Simulation summary

At the MACE-MPA-0 (machine-learned potential) level, monoclinic HfGeSi<sub>4</sub>N<sub>8</sub> [Pm] (+0.75% uniaxial strain along [010]) shows a volume of 12 Å^3/atom.
At the PET-MAD-S 1.6 (machine-learned potential) level, C-type Lu<sub>2</sub>O<sub>3</sub> shows a volume of 14 Å^3/atom. When it is measured, the volume is 14.04 Å³/atom (diffraction).